First-principles data

With r2SCAN meta-GGA, we obtain for USbP [P4/nmm] a magnetic moment of 0.00 μ_B/atom.
Calculations on Be3FeMn2 [Cm] with r2SCAN meta-GGA yield a magnetic moment of 0.00 μ_B/atom.
Calculations on ordered Ga0.5Al0.5GeTe [R3m] (gap: HSE06, wavelength: 808, thickness: 500) with r²SCAN with independent particles and HSE06's gap, where absorption reaches 1 per μm (remark: 0.53 eV above the gap) yield an E(α = 1 μm⁻¹) of 1.66 eV.
With r²SCAN+rVV10, we obtain for RhSbTe [P213] a volumetric mass density of 8.83 g/cm3, a ΔE vs. competing phases of -75 meV atom⁻¹ and an atomisation energy per atom of 4.28 eV per atom. In experiments on RhSbTe (pyrite type), the density is 8.96 g/cm³ (298 K, X-ray density).
Calculations on Sn13Nb [P2/m] with r2SCAN meta-GGA yield a volumetric mass density of 6.87 g/cm3, a ΔE vs. competing phases of 131 meV atom⁻¹, an atomisation energy per atom of 3.38 eV per atom and a total density of states (TDOS) at E_F of 0.41 per eV per atom.
With optB86b-vdW, we obtain for CuSbSe2 [Cmc21] a calculated band gap of 0.37 eV. Measurements on CuSbSe2 (phase not stated) find a band gap of 1.1 eV (approximate).
Calculations on Nd5Tl3 [I4/mcm] with DFT (PBE) yield a volumetric mass density of 8.82 g/cm3, a ΔE vs. competing phases of -3 meV atom⁻¹ and a total density of states (TDOS) at E_F of 1.11 per eV per atom.
Calculations on ordered PbSe0.5S0.5 [R-3m] with r²SCAN+rVV10 yield a magnetic moment of 0.00 μ_B/atom.
Calculations on CoZnGe [F-43m] with r2SCAN meta-GGA yield a calculated band gap of 0.00 eV.
Calculations on HfUBa2O6 [C2/m] with r²SCAN+U (remark: the magnetic order is undecided) yield a magnetic moment of 0.00 μ_B/atom.
Calculations on NaOsO3 [R-3] with r2SCAN meta-GGA yield a ΔE vs. competing phases of 26 meV atom⁻¹.
With DFT (PBEsol), we obtain for MnNb2O7 [C2/c] an average volume per atom of 10.9 Å^3/atom.
Calculations on Na3H3O2 [Ama2] with DFT (PBE) yield a calculated band gap of 3.98 eV.
Calculations on Ni2Ce3Si8 [Cmmm] with DFT (PBE) yield a max. atomic moment of 0.35 μ_B, a magnetisation μ_0M of 0.06 T, a magnitude of the spin polarisation P at the Fermi energy of 49 % and an energetic preference for ferromagnetism over the lowest-lying alternative ordering of 0.0 meV per magnetic atom.
With DFT (PBEsol), we obtain for bismuthinite (Bi2S3) [Pnma] a ΔH_f of -0.40 eV per atom. Experiment gives it a formation enthalpy of -143.1 kJ/mol (298 K, tabulated standard enthalpy of formation).
Calculations on Ra2Fr3SbBr4 [P4/mmm] with r²SCAN+rVV10 yield a volumetric mass density of 6.45 g/cm3 and a ΔE vs. competing phases of 52 meV atom⁻¹.
With r2SCAN meta-GGA, we obtain for Ru3Pr3I [R-3m] (remark: 4f levels left out) a calculated band gap of 0.00 eV.
With the RPA on formation and cohesion (on PBEsol's orbitals), we obtain for γ-In2S3 a RPA atomization energy per atom of 3.22 eV per atom. As measured, In2S3 (I41/amd) has a cohesive energy of 3.45 eV per atom (heats of formation).
Calculations on TiFe3O6 [P1] with r²SCAN+U yield a volumetric mass density of 5.00 g/cm3.
Calculations on Ir2Mg2Si [C2/c] (without spin polarization) with r2SCAN meta-GGA yield an average volume per atom of 17.2 Å^3/atom.
With r2SCAN meta-GGA, we obtain for FeMoB [Pnma] a max. atomic moment of 2.15 μ_B, a magnetisation μ_0M of 0.00 T, a magnitude of the spin polarisation P at the Fermi energy of 0.0 % and an energetic preference for ferromagnetism over the lowest-lying alternative ordering of -56.2 meV per magnetic atom.
With HSE06 hybrid DFT, we obtain for PtCs2As2 [Cmme] a calculated direct band gap of 2.03 eV.
With r2SCAN meta-GGA, we obtain for Ni12BaB6 [R-3m] a volumetric mass density of 7.62 g/cm3, a ΔE vs. competing phases of -30 meV atom⁻¹, an atomisation energy per atom of 5.32 eV per atom and a total density of states (TDOS) at E_F of 0.47 per eV per atom.
With HSE06 hybrid DFT, we obtain for Na2Se [P-62m] a calculated direct band gap of 2.42 eV.